Simulation summary

With DFT (PBEsol), we obtain for ordered GaSb0.5As0.5 (Pmn21, no. 31) a heat of formation of -0.20 eV/atom.

With SevenNet-l3i5 (machine-learned potential), we obtain for SrZnOTe (Cmcm) a heat of formation of -1.48 eV/atom.

With DFT (PBEsol), we obtain for Hf2ZrNbO8 (P-4m2, no. 115) a heat of formation of -3.31 eV/atom.

Calculations on La2FeAlO6 (R-3, no. 148) with TPSS (remark: doubtful: it includes the strain energy of another functional's geometry) yield a heat of formation of -2.91 eV/atom.

Calculations on ScPb2TaO6 (Pmm2, no. 25) with DFT-LDA (remark: doubtful: it includes the strain energy of another functional's geometry) yield a heat of formation of -2.66 eV/atom.

Calculations on In4Ga2PAs5 (C2) with SevenNet-0 (machine-learned potential) yield a heat of formation of -0.26 eV/atom.

With DFT (PBE), we obtain for Mg2Zn3STe4 (Cm, no. 8) a heat of formation of -0.69 eV/atom.

Calculations on CaZrNP (R3m, no. 160) with DFT (PBE) yield a heat of formation of -1.27 eV/atom.

With PBE+D3, we obtain for spinel MgLu2S4 (Fd-3m symmetry before optimization) (remark: doubtful: it includes the strain energy of another functional's geometry) a heat of formation of -2.01 eV/atom.

Calculations on TaNb2C3 (C2/m, no. 12) (C2/m-ordered, unlike-pair fraction 44%) with SevenNet-0 (machine-learned potential) yield a heat of formation of -0.47 eV/atom.

With WC, we obtain for ZrWN (P4/nmm, no. 129) a heat of formation of -0.28 eV/atom.

With PET-MAD-S 1.6 (machine-learned potential), we obtain for LiBiSe2 (P4mm, no. 99) a heat of formation of -0.76 eV/atom.

With PBE+D3(BJ), we obtain for Ga4TeSe2S (P3m1, no. 156) a heat of formation of -0.50 eV/atom.

With DFT (PBEsol), we obtain for Na2AlBC2 (P-6m2, no. 187) (remark: doubtful) a heat of formation of 0.40 eV/atom.

Calculations on Sr2TiNbO6 (P4/mmm) with DFT (PBE) (remark: doubtful: it includes the strain energy of another functional's geometry) yield a heat of formation of -3.14 eV/atom.

With PET-MAD-S 1.6 (machine-learned potential), we obtain for Pd2In3 (P-3m1, no. 164) a heat of formation of -0.56 eV/atom. Experiment gives it a formation enthalpy of -276.1 kJ/mol (powder, 320 K, tin solution calorimetry).

Calculations on LuCuNCl (P3m1, no. 156) with PET-OMat-S (machine-learned potential) yield a heat of formation of -1.14 eV/atom.

Calculations on NbZrGe2O8 (P-4m2, no. 115) with MACE-MPA-0 (machine-learned potential) yield a heat of formation of -2.27 eV/atom.

With LAK, we obtain for AlB3N4 (C2/m, no. 12) (remark: doubtful: it includes the strain energy of another functional's geometry) a heat of formation of -1.02 eV/atom.

With DFT (PBE), we obtain for Na6BiSbO8 (P2, no. 3) a heat of formation of -1.56 eV/atom.

Calculations on TiV2NbS8 (Cmm2, no. 35) with BLYP (remark: doubtful: it includes the strain energy of another functional's geometry) yield a heat of formation of -0.92 eV/atom.

With PBE+U, we obtain for Sr2Y2Ni4O11 (Cmmm, no. 65) a heat of formation of -2.21 eV/atom.

Calculations on SnSi5C4Ge2 (Pmm2, no. 25) with DFT (PBEsol) (remark: doubtful: it includes the strain energy of another functional's geometry) yield a heat of formation of 0.30 eV/atom.

With DFT-LDA, we obtain for Ti4CN3 (Pmmm, no. 47) (remark: doubtful: it includes the strain energy of another functional's geometry) a heat of formation of -1.95 eV/atom.